Simulation summary

SrRh$_2$As$_2$ in I4/mmm
functional: PBEsol
resistivity at 300 K: 43.4 μΩ cm

ordered ScAl$_{0.5}$Ga$_{0.5}$ in P4/mmm
functional: PET-OMAD-S (machine-learned potential)
lowest optical phonon at the zone centre (negative if imaginary): 60.86 cm⁻¹

VNbO$_5$ in P4/nmm
functional: HSE06+D3
calculated band gap: 2.99 eV

SnSSe in I4$_1$md
functional: BLYP
volume: 28.5 Å³ per atom

Ba$_2$GaTaO$_6$ in Fm-3m
functional: MACE-MPA-0+D3(BJ) (machine-learned potential)
bulk modulus: 155 GPa

ordered Sn$_{0.125}$Si$_{0.875}$ in P3m1, -2.4% [1-100] uniaxial strain, lateral dimensions fixed
functional: GFN1-xTB (tight binding)
density of states within about 0.2 eV of the Fermi level: 0.122 states/eV per atom
energy relative to the unstrained cell: 5.592 meV/atom
uniaxial stress, positive in tension: -3.141 GPa

In4SiGe3O14 in R-3m
functional: SCAN+rVV10
remark: doubtful: it includes the strain energy of another functional's geometry
formation energy: -2.08 eV per atom

ordered In$_{0.5}$Al$_{0.5}$Sb in R3m, uniaxial [11-20] strain of +1.6%
functional: r²SCAN
lowest optical phonon at the zone centre (negative if imaginary): 30.85 cm⁻¹

NbGe2 in I4/mmm, on the lattice of VGe2
functional: HSE06
remark: without LO-TO splitting
highest zone-center phonon frequency: 267 cm⁻¹

anduoite (ruthenium diarsenide), uniaxial [001] strain of +3%
functional: HSE06
calculated smallest direct gap: 1.506 eV

AlNiCu in P4mm
functional: r²SCAN
lowest optical phonon at the zone centre (negative if imaginary): 128.6 cm⁻¹

Na$_2$YScSe$_4$ in P2/m
functional: HSE06
bulk modulus: 43 GPa

CoPt$_3$Al$_4$ in R3
functional: r²SCAN
volume: 13.9 Å³ per atom

InAlN2 in R3m, +3% biaxial strain in the (10-10) plane, other dimensions held
functional: B3PW91
calculated smallest direct gap: 1.909 eV
experiment: Al0.5In0.5N (alloy, wurtzite, P63mc): optical gap 2.56 eV (film, sputtered on sapphire, degenerate n-type 10^20-10^21 cm-3, Burstein-Moss shifted)

CsCu3O2 in P-3m1
functional: PET-MAD-S 1.6+D3(BJ) (machine-learned potential)
volume: 20.0 Å³ per atom
experiment: volume 21.65 Å³/atom (diffraction)

ZnPd$_3$Cu$_4$ in Im-3m
functional: r²SCAN
volume: 13.0 Å³ per atom